Calculated properties

Calculations on the (11-20) surface of ScInAlN3 in P3m1 (9.4 Å film) with HSE03 yield a calculated smallest valence-to-conduction band gap at the same k-point of 1.081 eV.

Calculations on the (11-20) face of ordered In0.5Ga0.5P0.5Sb0.5 in P3m1 (8.4 Å slab) with HSE06+D3(BJ) yield a calculated smallest valence-to-conduction band gap at the same k-point of 1.934 eV.

Calculations on Hf2TiSnS8 in Cm with r2SCAN yield a calculated smallest valence-to-conduction band gap at the same k-point of 0.828 eV.

With PBE, we obtain for the (11-20) surface of InGaZnO4 in R3m (5.0 Å film) a calculated smallest valence-to-conduction band gap at the same k-point of 1.133 eV. Measurements on bulk InGaZnO4 (R-3m) find a band gap of 3.27 eV (powder, optical gap).

Calculations on TaVO5 in P21/m with PBEsol yield a calculated smallest valence-to-conduction band gap at the same k-point of 2.095 eV.

Calculations on the (11-20) face of layered LiNbO2 (7.2 Å slab) with HSE06 yield a calculated smallest valence-to-conduction band gap at the same k-point of 1.007 eV.

Calculations on a sheet of monoclinic InSe in C2/m (3 layers) with r2SCAN+D4 yield a calculated smallest valence-to-conduction band gap at the same k-point of 1.905 eV. Experimentally, bulk InSe (layered) has a smallest direct gap of 1.42 eV (optical).

Calculations on a two-dimensional (2D) nanosheet of 6H-CdI2 in P-3m1 (1 ML) with HSE06 yield a calculated smallest valence-to-conduction band gap at the same k-point of 3.682 eV. In the lab, CdI2 (P63mc) shows a smallest direct gap of 3.8 eV (at an unstated temperature, by optical reflectivity, on a single crystal).

With PBEsol+D3(BJ), we obtain for the (100) face of ordered Sn0.5Si0.5O2 in P-421m (9.1 Å slab) a calculated smallest valence-to-conduction band gap at the same k-point of 2.043 eV.

With HSE06, we obtain for the (11-20) surface of Cd4SSeTe2 in R3m (11.0 Å film) a calculated smallest valence-to-conduction band gap at the same k-point of 1.982 eV.

Calculations on the (110) face of NaCl-type TlBr (9.3 Å slab) with HSE06@PBE yield a calculated smallest valence-to-conduction band gap at the same k-point of 3.448 eV. Measurements on bulk TlBr (CsCl structure, Pm-3m) find a smallest direct gap of 3.02 eV (4.2 K, X6+ to X6-).

With HSE06@PBE, we obtain for the (110) face of β-Y2Si2O7 in C2/m (16.3 Å slab) a calculated smallest valence-to-conduction band gap at the same k-point of 5.894 eV.

With LDA, we obtain for ZrPtS2Se2 in Pm a calculated smallest valence-to-conduction band gap at the same k-point of 0.615 eV.

Calculations on HfZrO4 in P21 with HSE06@PBE yield a calculated smallest valence-to-conduction band gap at the same k-point of 5.707 eV.

With HSE06@PBE, we obtain for CdHgZnTe3 in Imm2 a calculated smallest valence-to-conduction band gap at the same k-point of 1.054 eV.

Calculations on the hafnium zirconium sulfide Hf2ZrS6 in C2/m with PBE0@PBE yield a calculated smallest valence-to-conduction band gap at the same k-point of 2.581 eV.

With PBE, we obtain for the (10-10) face of Mg4PBr5 in P-62m (13.6 Å slab) a calculated smallest valence-to-conduction band gap at the same k-point of 2.366 eV.

With LDA, we obtain for the (100) face of rubidium gallium fluoride RbGaF4 in I-4m2 (11.1 Å slab) a calculated smallest valence-to-conduction band gap at the same k-point of 5.002 eV.

With HSE06@PBE, we obtain for the (001) face of SnSi2O6 in C2/c (10.2 Å slab) a calculated smallest valence-to-conduction band gap at the same k-point of 3.072 eV.

With PBE, we obtain for a sheet of CdCl2 in R-3m (2 layers) a calculated smallest valence-to-conduction band gap at the same k-point of 3.780 eV. Experimentally, bulk CdCl2 (R-3m) has a band gap of 6.4 eV (single crystal, near-normal-incidence reflectance).

With HSE06@PBE, we obtain for the (100) face of PbFCl-type BaFI (11.5 Å slab) a calculated smallest valence-to-conduction band gap at the same k-point of 4.518 eV.

With HSE06@PBE, we obtain for HfGeO4 in I-4m2 a calculated smallest valence-to-conduction band gap at the same k-point of 4.755 eV.

Calculations on GaPN2O in Cm with LDA yield a calculated smallest valence-to-conduction band gap at the same k-point of 3.623 eV.

With HSE06@PBE, we obtain for a sheet of Mo2S3Se in Cm (2 layers) a calculated smallest valence-to-conduction band gap at the same k-point of 1.788 eV.

Calculations on the (11-20) face of ordered GaAs0.5Sb0.5 in P3m1 (8.3 Å slab) with r2SCAN+rVV10 yield a calculated smallest valence-to-conduction band gap at the same k-point of 1.464 eV. Experiment gives bulk GaAs0.5Sb0.5 (alloy, F-43m) a band gap of 0.81 eV.

With PBE0@PBE, we obtain for the (010) face of In3Al2GaP3As3 in Cm (12.3 Å slab) a calculated smallest valence-to-conduction band gap at the same k-point of 2.680 eV.

Calculations on the (010) surface of Zn2SSe in Pmc21 (6.7 Å film) with PBE+D3(BJ) yield a calculated smallest valence-to-conduction band gap at the same k-point of 1.919 eV.

With PBE, we obtain for the (001) face of Co2SbAsS2 in P21 (5.7 Å slab) (remark: doubtful: the gap is so narrow that the bands may be crossed or inverted) a calculated smallest valence-to-conduction band gap at the same k-point of 0.163 eV.

With HSE06@PBE, we obtain for the (10-10) surface of AlIn5N6 in P31m (5.3 Å film) a calculated smallest valence-to-conduction band gap at the same k-point of 1.182 eV.

Calculations on the (11-20) face of ordered Si0.5Ge0.5 in P3m1 (5.9 Å layer with hydrogen surface passivation) with HSE06@PBE yield a calculated smallest valence-to-conduction band gap at the same k-point of 2.144 eV.

With HSE06@PBE, we obtain for the (001) face of orthorhombic SrH2 (7.2 Å slab) a calculated smallest valence-to-conduction band gap at the same k-point of 4.052 eV.

With revTPSS, we obtain for the (11-20) face of Sn3Se2Te in P-3m1 (8.7 Å slab) a calculated smallest valence-to-conduction band gap at the same k-point of 0.888 eV.